Formula  Symmetry  Case  observed  Method  Remark  Result
TaNb₂N₃  Cm, no. 8  (001)-plane biaxial strain: -2.4%, cell clamped out of plane  -  r2SCAN  -  electronic density of states near the Fermi level (within about 0.2 eV) 0.061 states/eV per atom; ΔE vs. the undeformed cell 35.37 meV atom⁻¹; average in-plane stress (σxx + σyy)/2 (tensile > 0) -22.64 GPa
1T-chromium diselenide  -  -  -  rev-vdW-DF2  -  electronic density of states near the Fermi level (within about 0.2 eV) 0.577 states/eV per atom; Fermi velocity averaged over the Fermi surface 3.705 10⁵ m/s; electron spin polarization in an energy window around EF 70.64 %; largest single-site spin moment (m_max) 2.478 μB
tantalum monoarsenide  F4̄3m, no. 216  -  -  PBEsol  -  electronic density of states near the Fermi level (within about 0.2 eV) 1.121 states/eV per atom; Fermi velocity averaged over the Fermi surface 2.897 10⁵ m/s; energy difference ΔE with respect to the I41md phase 1184 meV atom⁻¹
PtPdSi₂  Pmn2₁, no. 31  -  -  TPSS  -  electronic density of states near the Fermi level (within about 0.2 eV) 0.268 states/eV per atom
WTi₄C₅  R3̄m, no. 166  ε_biax = -0.75% in the (0001) plane  -  PBEsol  -  electronic density of states near the Fermi level (within about 0.2 eV) 0.235 states/eV per atom; ΔE vs. the undeformed cell 2.177 meV atom⁻¹; average in-plane stress (σxx + σyy)/2 (tensile > 0) -4.650 GPa
La2CrO4  I4/mmm  -  -  LDA  -  electronic density of states near the Fermi level (within about 0.2 eV) 0.344 states/eV per atom; electron spin polarization in an energy window around EF -65.33 %; largest single-site spin moment (m_max) 2.033 μB
Au2InAs  Pmn21  -  -  PW91  -  electronic density of states near the Fermi level (within about 0.2 eV) 0.351 states/eV per atom
B20 manganese silicide  P2₁3, no. 198  -  ordered moment = 0.4 μB (B20, for Mn, approximate, low-temperature helical phase)  r²SCAN+rVV10  -  electronic density of states near the Fermi level (within about 0.2 eV) 0.311 states/eV per atom; electron spin polarization in an energy window around EF -31.24 %; largest single-site spin moment (m_max) 2.218 μB
AgO  P42/mmc  +1.5% biaxial strain in the (001) plane  -  r2SCAN  -  electronic density of states near the Fermi level (within about 0.2 eV) 0.421 states/eV per atom; Fermi velocity averaged over the Fermi surface 3.700 10⁵ m/s; ΔE vs. the undeformed cell 1.946 meV atom⁻¹; average in-plane stress (σxx + σyy)/2 (tensile > 0) 1.675 GPa
Y₂CoAg  P4/mmm, no. 123  -  -  LDA  -  electronic density of states near the Fermi level (within about 0.2 eV) 0.894 states/eV per atom; Fermi velocity averaged over the Fermi surface 3.696 10⁵ m/s; electron spin polarization in an energy window around EF -5.66 %; largest single-site spin moment (m_max) 0.270 μB
NbSiC₂  P6₃mc, no. 186  at 5 GPa  -  PBE  -  electronic density of states near the Fermi level (within about 0.2 eV) 0.415 states/eV per atom
WMo  Cmmm, no. 65  (010)-plane biaxial strain: +4.5%, cell clamped out of plane  -  r2SCAN  -  electronic density of states near the Fermi level (within about 0.2 eV) 0.504 states/eV per atom; Fermi velocity averaged over the Fermi surface 7.891 10⁵ m/s
MgZrInC  P6̄m2, no. 187  -  -  PBEsol+SOC  -  electronic density of states near the Fermi level (within about 0.2 eV) 0.332 states/eV per atom
V₃Mn₃Sn₂  P6̄m2, no. 187  ε_biax = +1.6% in the (0001) plane  -  RPBE  -  electronic density of states near the Fermi level (within about 0.2 eV) 1.202 states/eV per atom; largest single-site spin moment (m_max) 0.035 μB
WAl  P4/mmm, no. 123  -  -  PBE  -  electronic density of states near the Fermi level (within about 0.2 eV) 0.569 states/eV per atom; Fermi velocity averaged over the Fermi surface 7.409 10⁵ m/s
face-centered cubic palladium  -  -  -  LDA  -  electronic density of states near the Fermi level (within about 0.2 eV) 2.246 states/eV per atom; Fermi velocity averaged over the Fermi surface 2.815 10⁵ m/s
WC-type tungsten mononitride  -  ε_biax = -2.25% in the (0001) plane  -  AM05  -  electronic density of states near the Fermi level (within about 0.2 eV) 0.488 states/eV per atom; Fermi velocity averaged over the Fermi surface 7.514 10⁵ m/s; ΔE vs. the undeformed cell 22.85 meV atom⁻¹; average in-plane stress (σxx + σyy)/2 (tensile > 0) -16.87 GPa
SnSi3C2Ge2  Cm  +2% uniaxial strain along [001]  -  PW91  -  electronic density of states near the Fermi level (within about 0.2 eV) 0.118 states/eV per atom
platinum digermanide  Pnnm, no. 58  under +1.5% shear between [010] and [100]  -  PBE  -  electronic density of states near the Fermi level (within about 0.2 eV) 0.370 states/eV per atom; ΔE vs. the undeformed cell 1.011 meV atom⁻¹; stress in shear 1.162 GPa
Fe₄SnSi₃  R3, no. 146  -  -  PBEsol  -  electronic density of states near the Fermi level (within about 0.2 eV) 0.882 states/eV per atom; electron spin polarization in an energy window around EF -64.79 %; largest single-site spin moment (m_max) 1.370 μB
lead ferrotantalate  P4/mmm, no. 123  ε_biax = +1% in the (100) plane  unstrained Pb2FeTaO6 (alloy, R3m): ordered moment = 3.08 μB (for Fe, 10 K, neutron powder diffraction)  PBE  -  electronic density of states near the Fermi level (within about 0.2 eV) 0.260 states/eV per atom; electron spin polarization in an energy window around EF -54.08 %; largest single-site spin moment (m_max) 3.556 μB; ΔE vs. the undeformed cell 1.962 meV atom⁻¹; average in-plane stress (σxx + σyy)/2 (tensile > 0) 2.628 GPa
ZrTi4N5  I4/m  -  -  revPBE  -  electronic density of states near the Fermi level (within about 0.2 eV) 0.424 states/eV per atom
Pt₄Ni₂Ge₃  Amm2, no. 38  -  -  SCAN  doubtful  electronic density of states near the Fermi level (within about 0.2 eV) 0.255 states/eV per atom
Zr2VN3  P-3m1  on the lattice of Zr2NbN3  -  WC  -  electronic density of states near the Fermi level (within about 0.2 eV) 0.656 states/eV per atom; electron spin polarization in an energy window around EF 43.41 %; largest single-site spin moment (m_max) 0.978 μB
TaNb₂B₂  P4/mbm, no. 127  -  -  PBE  -  electronic density of states near the Fermi level (within about 0.2 eV) 0.275 states/eV per atom
GeSi₄C₄Sn  P3m1, no. 156  ε_biax = -1% in the (101̄0) plane  -  r2SCAN  -  electronic density of states near the Fermi level (within about 0.2 eV) 0.083 states/eV per atom; ΔE vs. the undeformed cell 3.231 meV atom⁻¹; average in-plane stress (σxx + σyy)/2 (tensile > 0) -3.814 GPa
elemental sodium  Im3̄m, no. 229  -  shear modulus = 2.53 GPa, Young's modulus = 6.8 GPa (bcc, 298 K), C11 = 7.59 GPa (single crystal, 298 K), C12 = 6.2 GPa (300 K)  PBEsol  -  electronic density of states near the Fermi level (within about 0.2 eV) 0.452 states/eV per atom; Fermi velocity averaged over the Fermi surface 10.89 10⁵ m/s; arithmetic mean of the Voigt and Reuss shear moduli 2.84 GPa; Hill Young's modulus EH 7.60 GPa; elastic tensor component C11 8.77 GPa; elastic tensor component C12 7.35 GPa
rock-salt SiC  Fm-3m  -  -  MS2  -  electronic density of states near the Fermi level (within about 0.2 eV) 0.111 states/eV per atom
L21 MnCo₂Si  -  at the lattice parameters of MnCo₂Ge  unstrained MnCo2Si (Heusler, Fm-3m): ordered moment = 3.57 μB (for Mn)  PBEsol  -  electronic density of states near the Fermi level (within about 0.2 eV) 0.322 states/eV per atom; Fermi velocity averaged over the Fermi surface 4.898 10⁵ m/s; electron spin polarization in an energy window around EF 99.41 %; largest single-site spin moment (m_max) 2.899 μB
AuInSe₂  P3m1, no. 156  -  -  r2SCAN  -  electronic density of states near the Fermi level (within about 0.2 eV) 0.167 states/eV per atom; Fermi velocity averaged over the Fermi surface 4.000 10⁵ m/s
W₇Nb  P4̄m2, no. 115  -  -  PBEsol  doubtful  electronic density of states near the Fermi level (within about 0.2 eV) 0.445 states/eV per atom
Sc₆Y₂CN  Fm3̄m, no. 225  at the lattice parameters of Sc₆In₂CN  -  PBE  -  electronic density of states near the Fermi level (within about 0.2 eV) 1.507 states/eV per atom